Formula	Symmetry	Case	expt.	Functional	Remark	Result
ScBiAl2O6	R3	-	-	MACE-MPA-0 (machine-learned potential)	-	shear modulus (Hill average) 86.04 GPa; Young's modulus (Hill average) 216.3 GPa; elastic constant C11 320.6 GPa; elastic constant C12 135.0 GPa; elastic constant C13 66.18 GPa; elastic constant C33 211.4 GPa
trigonal Pt6GeSi2	P31m, trigonal	+2.25% equibiaxial strain in (0001)	-	PET-MAD-S 1.6 (machine-learned potential)	-	volume 15.3 Å³ per atom
hexagonal MoWSe4	P-6m2, hexagonal	+2.4% equibiaxial strain in (0001)	-	rev-vdW-DF2	-	volume 21.7 Å³ per atom
LiMg2Ag	Fm-3m	+1.5% uniaxial strain along [111], other dimensions held	-	MACE-MPA-0 (machine-learned potential)	-	energy relative to the unstrained cell 1.134 meV/atom; uniaxial stress, positive in tension 1.277 GPa
rhombohedral In2SeS	R3m, rhombohedral	-	-	PBE+D3(BJ)	-	formation energy -0.54 eV per atom
triclinic ZrSi2GeO8	P-1, triclinic	-	-	DFT-PBEsol	-	lowest optical phonon at the zone centre (negative if imaginary) -97.58 cm⁻¹; mean electronic relative permittivity 4.361; long-wavelength refractive index (mean over directions) 2.088
rhombohedral WHf4C5	R-3m, rhombohedral	-	-	DFT-PBE	doubtful: it includes the strain energy of another functional's geometry	formation energy -0.78 eV per atom
chalcopyrite copper indium diselenide	I-42d, tetragonal	-	highest zone-centre phonon 212 cm⁻¹ (unpolarised far-infrared reflectivity)	DFT-PBEsol	without LO-TO splitting	highest zone-center phonon 211 cm⁻¹
TaSi5C6	P3m1	-2.4% biaxial strain in the (11-20) plane, other dimensions held	-	DFT (LDA)	-	density of states within about 0.4 eV of the Fermi level 0.184 states/eV per atom
trigonal In6As5N	P31m, trigonal	+1.2% equibiaxial strain in (0001)	-	DFT-r2SCAN	-	volume 26.3 Å³ per atom
NbMoS4	P-6m2	-0.5% uniaxial strain along [11-20]	-	GFN1-xTB (tight binding)	-	density of states within about 0.2 eV of the Fermi level 0.740 states/eV per atom; energy relative to the unstrained cell 0.118 meV/atom; uniaxial stress, positive in tension -0.583 GPa
rutile tin dioxide	P4_2/mnm, tetragonal	+3% strain applied along the [001] axis	-	DFT-PBEsol	-	energy relative to the unstrained cell 9.365 meV/atom; uniaxial stress, positive in tension 8.156 GPa
orthorhombic ReMo2WS8	Pmm2, orthorhombic	-1.2% strain applied along the [010] axis	-	rev-vdW-DF2	-	longest distance from W to its first shell of neighbours 2.412 Å; mean transverse strain 0.079 %
rhombohedral SnZnLi3	R3m, rhombohedral	+1.2% strain applied along the [0001] axis	-	DFT-PBE	-	density of states within about 0.2 eV of the Fermi level 0.216 states/eV per atom; energy relative to the unstrained cell 0.628 meV/atom; uniaxial stress, positive in tension 0.933 GPa
CdSiO3	Imm2	on the lattice of ZnSiO3	unstrained CdSiO3 (P21/c): band gap 5.1 eV (powder, 10 K, synchrotron UV-VUV luminescence excitation edge)	DFT-PBEsol	-	calculated smallest direct gap 2.711 eV
monoclinic SnGeO4	P2/c, monoclinic	-3.6% equibiaxial strain in (100)	-	PET-OMAD-S (machine-learned potential)	-	volume 10.1 Å³ per atom
rhombohedral AlGa3S6	R3, rhombohedral	-	-	DFT-PBEsol	without LO-TO splitting	highest zone-center phonon 381 cm⁻¹
orthorhombic Al4GaP5	Imm2, orthorhombic	-	-	DFT (LDA)	-	formation energy -0.59 eV per atom
rhombohedral GeTi3O8	R3m, rhombohedral	+1.2% equibiaxial strain in (0001)	-	GFN1-xTB (tight binding)	-	volume 21.2 Å³ per atom
rhombohedral NbTaCu2O6	R3, rhombohedral	-	-	PBE+U	doubtful	hole mass (harmonic mean over directions) 2.996 m_e
GaAl3N4	P-43m	+1.8% shear strain between [001] and [110]	-	CHGNet 0.3.0 (machine-learned potential)	without LO-TO splitting	highest zone-center phonon 640 cm⁻¹
LaScAl2O6	I-42m	-	-	DFT (LDA)	doubtful: it includes the strain energy of another functional's geometry	formation energy -3.55 eV per atom
hexagonal dihafnium sulfide	P6_3/mmc, hexagonal	at p = 12 GPa	-	DFT-PBE	without LO-TO splitting	highest zone-center phonon 356 cm⁻¹
hexagonal YSeH	P-6m2, hexagonal	+1.5% (0001) biaxial strain, out-of-plane dimension fixed	-	DFT (LDA)	-	hole mass (harmonic mean over directions) 0.195 m_e